DFT results

crystal  space group  system  functional  remark  result  experiment
orthorhombic ordered Ga$_{0.8}$Al$_{0.2}$As  Imm2, no. 44  -  PET-OMAD-S (machine-learned potential)  -  Debye characteristic temperature from elastic data 318.4 K  -
trigonal Se$_4$SnTi  P3m1, no. 156  chromium incorporated on the tin sublattice, 1 in every 4 substituted  vdW-DF-cx  doubtful: the moment doesn't fit the electron count, so bands are partly filled on this k-mesh  total spin magnetic moment of the cell 2.516 μB; largest local spin magnetic moment μ$_{spin}$ 2.964 μB  -
As$_2$CaPd$_2$  -  (100) film, ~9 Å thick, indexed on the ordered crystal's axes, outermost As replaced by Si  r2SCAN meta-GGA  -  work function φ 4.10 eV  -
rhombohedral Al$_2$InN$_7$Sc$_4$  R3m, no. 160  oxygen incorporated on the nitrogen sublattice (site 6 of 7), O doping level: 14.3%  DFT (PBE)  -  a 3.132 Å; c 53.55 Å; average distance from the dopant site to its 6 nearest neighbors 2.259 Å; atomic volume change ΔΩ/Ω$_0$ -0.411 %  -
S$_4$TaW  -  chlorine incorporated on the sulfur sublattice (next to 1 Ta and 2 W) in a sheet, Cl doping level: 4.17%  revPBE  doubtful  work function φ 5.68 eV  -
Ti2GeSi3  P2/c  (001) surface, 8.6 Å film  RPBE  -  work function φ 3.69 eV  -
tetragonal AlAsGa$_2$Sb$_2$(100) surface  I$\bar{4}$m2, no. 119  t$_{film}$ = 5.3 Å  DFT (PBEsol)  -  density of states within about 0.2 eV of the Fermi energy 0.333 states/eV per atom  -
monoclinic Ge$_2$MoSi$_4$W$_2$  Cm, no. 8  neutral antisite silicon on the tungsten sublattice (next to 10 Si), 27-atom simulation cell  r2SCAN+SOC  -  density of states within about 0.4 eV of the Fermi energy 0.290 states/eV per atom  -
tetragonal OSZn$_2$  P$\bar{4}$m2, no. 115  -  SevenNet-0 (machine-learned potential)  -  Debye characteristic temperature from elastic data 341.6 K  -
orthorhombic CoPW(010) surface  Pnma, no. 62  t$_{film}$ = 5.6 Å  DFT-LDA  -  density of states within about 0.2 eV of the Fermi energy 0.943 states/eV per atom  -
orthorhombic CdHg$_2$S$_4$Zn  Amm2, no. 38  neutral interstitial copper, 32-atom supercell, referenced to the pure elements  PET-OMAD-S (machine-learned potential)  -  defect formation enthalpy ΔH$_f$ 0.84 eV  -
ZnO  F-43m  neutral O vacancy, 32-atom cell  DFT (PBE)  -  average nearest-neighbor outward relaxation at the defect site -0.185 Å; greatest distance moved by any host atom 0.185 Å  -
monoclinic FeNbSe$_4$  Cm, no. 8  sheet, 3-layer-thick film  PBE+D3(BJ)  doubtful  energy of cleavage 0.54 J m-2  -
rhombohedral S$_2$Se$_4$Sn$_3$  R3, no. 146  sheet, 2-layer-thick film  PBE+D3(BJ)  doubtful  E$_{vac}$ − E$_{VBM}$ 6.22 eV  -
hexagonal CuPSr  P6$_3$/mmc, no. 194  neutral antisite copper on the phosphorus sublattice, 24-atom supercell, referenced to the pure elements  r2SCAN meta-GGA  -  defect formation enthalpy ΔH$_f$ 3.51 eV  -
orthorhombic Ge$_3$Mn$_2$NiPd$_3$  Amm2, no. 38  -  WC  -  density of states within about 0.4 eV of the Fermi energy 0.540 states/eV per atom; spin polarisation in the vicinity of the Fermi level -48.42 %; largest local spin magnetic moment μ$_{spin}$ 3.443 μB  -
monoclinic ordered Zr$_{0.25}$Ti$_{0.75}$N(010) surface  C2/m, no. 12  t$_{film}$ = 7.7 Å  PET-OMat-S (machine-learned potential)  -  surface energy 2.50 J m-2  -
orthorhombic Br$_2$Cl$_3$Cs$_3$IRb$_3$  Cmm2, no. 35  -  r2SCAN meta-GGA  doubtful: it includes the strain energy of another functional's geometry  enthalpy of formation -2.10 eV per atom  -
zinc blende Si$_{0.5}$Ge$_{0.5}$  -  -  HSE06 hybrid DFT  -  calculated largest gap near E$_F$ 1.154 eV; calculated HOMO-LUMO energy gap ΔE$_{HL}$ 1.154 eV  Si0.5Ge0.5 (alloy, amorphous): optical gap 1.43 eV (film, hydrogenated a-Si,Ge:H, about 50 at.% Ge, magnetron sputtered, Tauc plot)
trigonal Al$_2$As$_3$B  P3m1, no. 156  germanium incorporated on the arsenic sublattice (next to 1 B), 1 in every 12 substituted  DFT (PBE)  -  substitution energy 1.36 eV  -
rock-salt NaF  Fm-3m  -  DFT-LDA  -  average volume per atom 11.4 A^3/atom  volume 12.49 Å³/atom (341 K, diffraction)
Sb$_2$SeTe$_2$  -  arsenic incorporated on the selenium sublattice in a sheet, biaxially strained in plane by +1.2%, doped at 1 in 7  DFT-LDA  -  work function φ 5.09 eV  -
Sc2InN3  P-3m1  Sn substituting for In, 1 in 8  AM05  -  calculated largest gap near E$_F$ 0.697 eV; calculated HOMO-LUMO energy gap ΔE$_{HL}$ 0.000 eV  -
monoclinic MoSi$_6$TaW  Cm, no. 8  neutral antisite tantalum on the silicon sublattice (next to 3 Mo, 5 Si and 2 Ta), 27-atom simulation cell  r2SCAN meta-GGA  -  average nearest-neighbor outward relaxation at the defect site 0.052 Å; greatest distance moved by any host atom 0.087 Å  -
Al5GaN6  C2/m  -  DFT (PBEsol)  -  volumetric mass density 4.716 g cm⁻³; mean NN distance 2.027 Å; a 14.98 Å; b-axis lattice constant 2.883 Å; c 4.993 Å; cell angle beta (conventional cell) 109.5 degrees  -
Bi3SbS2Te4  Cm  -  rev-vdW-DF2  -  calculated minimum direct band gap 0.257 eV  -
rhombohedral Cd$_2$ClP  R3m, no. 160  selenium incorporated on the chlorine sublattice, ε$_{biaxial}$ = +2.4%, strain plane (0001) in the ordered-cell basis, doping level 1/7  PW91  doubtful: it includes the strain energy of another functional's geometry  substitution energy 0.14 eV  -
CuAu-ordered InGaP2  P-4m2  -  DFT (PBEsol)  -  electron effective mass 0.08 m₀  InGaP2 (alloy, F-43m): electron mass 0.092 m_e (film, optically detected cyclotron resonance)
orthorhombic CoNiRuSi$_6$  Imm2, no. 44  -  DFT (PBEsol)  -  density of states within about 0.4 eV of the Fermi energy 0.353 states/eV per atom  -
rhombohedral Bi$_2$STe$_2$  R$\bar{3}$m, no. 166  sheet, 1-layer slab  PBE+D3(BJ)  -  energy of cleavage 0.42 J m-2  -
Ti2HfCN2  P-3m1  Mo substituting for Ti, 1 in 8  DFT (PBEsol)  -  substitution energy 2.14 eV  -
orthorhombic Ag$_2$CuSn(100) surface  Pmn2$_1$, no. 31  t$_{film}$ = 9.2 Å  PW91  -  calculated energy band gap 0.00 eV  -